First-principles data

| Crystal | Symmetry | System | Functional | Remark | Result | experiment |
|---|---|---|---|---|---|---|
| t-ZrO$_2$ | - | (100) surface, 3.6 Å thick layer | SevenNet-0 (machine-learned potential) | - | specific surface energy 0.8 J m⁻² | ZrO2 (tetragonal, P42/nmc): mean surface energy 0.9 J/m² (nanostructure, surface enthalpy, nanocrystalline samples, area from XRD crystallite size, oxide melt solution calorimetry) |
| Ir2Pd3 | Immm | - | DFT (PBE) | - | average DOS within approximately ±0.2 eV of the Fermi level 1.341 states/eV per atom | - |
| LiCaAlF$_6$ | #149 | (11$\bar{2}$0) surface, 10.0 Å thick layer | PBE+D3 | doubtful: it includes the strain energy of another functional's geometry | specific surface energy 0.9 J m⁻² | - |
| beta-SbO2 | C2/c | - | r2SCAN meta-GGA | - | volume 13 Å^3/atom | volume 12.66 Å³/atom (diffraction) |
| CsNC | #38 | (010) surface, 8.6 Å thick layer | r2SCAN+D4 | - | specific surface energy 0.2 J m⁻² | - |
| WMo | #67 | neutral W vacancy, -1.6% equibiaxial strain in (001) ∥ cubic {110}, supercell size: 36 atoms | DFT (PBEsol) | - | average DOS within approximately ±0.4 eV of the Fermi level 0.554 states/eV per atom | - |
| ScGe$_2$SbSe$_5$ | #156 | - | rev-vdW-DF2 | doubtful | hole effective mass m$_h$* harmonically averaged over directions 0.815 m0 | - |
| YCoGa5 | P4/mmm | Ni substituting for Co, 1 in 4 | DFT-LDA | - | average DOS within approximately ±0.4 eV of the Fermi level 0.359 states/eV per atom | - |
| O3-NaCoO$_2$ | - | neutral native O interstitial, 28 atoms/cell | r2SCANh | - | calculated largest gap near E$_F$ 3.234 eV; calculated E$_{LUMO}$ − E$_{HOMO}$ 3.234 eV | - |
| FeSe | #129 | - | DFT-LDA | doubtful: a missing or small moment may come from starting with too little spin, or none | average DOS within approximately ±0.4 eV of the Fermi level 0.801 states/eV per atom | - |
| LaMnSi$_2$ | #63 | (001) surface, 8.0 Å thick layer | DFT (PBEsol) | - | specific surface energy 1.6 J m⁻² | - |
| griceite (LiF) | - | (110) surface, 7.2 Å thick layer | DFT (PBE) | - | CBM depth below vacuum 1.1 eV | LiF (Fm-3m): electron affinity 1 eV (nanostructure, 15 nm nanocrystalline film on Si(001), not epitaxial, (e) |
| α-SnO | - | isolated sheet, layer count 5 | PBE+D3(BJ) | - | cleavage energy E$_{cl}$ 0.6 J m⁻² | - |
| Co$_2$Ta$_3$Nb$_3$S$_{12}$ | #150 | - | RPBE | - | calculated band gap 0.0 eV | - |
| Na$_3$Y$_3$Se$_2$S$_4$ | #2 | - | rVV10 | doubtful: it includes the strain energy of another functional's geometry | mixing energy relative to NaYS$_2$ and NaYSe$_2$ in the R$\bar{3}$m structure 5.517 meV atom⁻¹ | - |
| In$_2$PBr | #31 | isolated sheet, layer count 2 | PBEsol+D3 | doubtful: the k-points may have missed a band edge, or a crossing of bands | ionization energy 5.4 eV | - |
| RbKBr$_2$ | #123 | - | PBE0@PBE | - | calculated band gap 5.8 eV | - |
| Ge3Si7 | Cm | neutral Ge-on-Si antisite (site 7 of 7), 30-atom cell | DFT (PBE) | - | avg. 1NN radial relaxation around the defect (+ outward, − inward) 0.044 Å; largest displacement magnitude among host-lattice atoms 0.044 Å | - |
| Ba2BiSb2 | Immm | - | DFT (PBEsol) | - | formation enthalpy -0.9 eV atom⁻¹ | - |
| YScAlN$_3$ | #12 | - | DFT (PBE) | - | volume 12 Å^3/atom | - |
| Si$_2$C | #20 | (010) surface, 3.7 Å thick layer | r2SCAN meta-GGA | doubtful | electron work function 4.6 eV | - |
| SnCdTe$_2$ | #166 | (11$\bar{2}$0) surface, 4.4 Å thick layer | DFT-LDA | - | CBM depth below vacuum 4.4 eV | - |
| HfNbCN | #187 | neutral Hf vacancy, 32-atom simulation cell, with respect to the elemental phases | r2SCAN meta-GGA | doubtful: it includes the strain energy of another functional's geometry | energy of formation 5.0 eV | - |
| MgZnCl4 | C2/m | Bi substituting for Mg, under +1.6% of biaxial strain in the (100) plane ({0001} on the underlying hexagonal axes), 1 in 6 | PBE+D3(BJ) | - | length of lattice vector a 11.93 Å; b 3.647 Å; cell length c 6.310 Å; doped-site bond distance d$_{avg}$, averaged over the 6 nearest neighbours 2.845 Å; relative change in volume per atom 1.310 % | - |
| MoRu | #187 | (11$\bar{2}$0) surface, 4.1 Å thick layer | DFT (PBEsol) | - | average DOS within approximately ±0.2 eV of the Fermi level 1.341 states/eV per atom | - |
| Al$_3$NPAs | #44 | Sn on the Al site (site 1 of 3), substitution level 1/15 | PET-OMat-S (machine-learned potential) | - | substitutional energy 1.5 eV | - |
| R-MnO$_2$ | - | (001) surface, 4.6 Å thick layer | DFT (PBEsol) | not the ground state | CBM depth below vacuum 5.9 eV | MnO2 (β, P42/mnm): electron affinity 5.29 eV (pyrolytic, high vacuum after heat treatment) |
| PbI$_2$ | #136 | - | DFT-LDA | doubtful: it includes the strain energy of another functional's geometry | formation enthalpy -0.9 eV atom⁻¹ | PbI2 (CdI2 type, P-3m1): formation enthalpy -41.92 kcal/mol, or -0.6059 eV/atom (298 K) |
| Ag | - | thin film exposing the (111) face, approximately 9 Å thick, with Cu on the outermost Ag sites | WC | - | electron work function 4.6 eV | - |
| ZB GaAs | - | (110) surface, 4.1 Å thick layer | DFT (PBE) | - | specific surface energy 0.4 J m⁻² | surface energy 0.86 J/m² (zinc-blende, (110) face) |
| In2Ga5P7 | Imm2 | - | TPSS | doubtful: it includes the strain energy of another functional's geometry | formation enthalpy -0.3 eV atom⁻¹ | - |
| Hg4SnGeSe8 | C2 | - | DFT (PBE) | - | hole effective mass m$_h$* harmonically averaged over directions 0.145 m0; mixing energy relative to Hg$_2$SnSe$_4$ and Hg$_2$GeSe$_4$ in the I$\bar{4}$ structure 2.311 meV atom⁻¹ | - |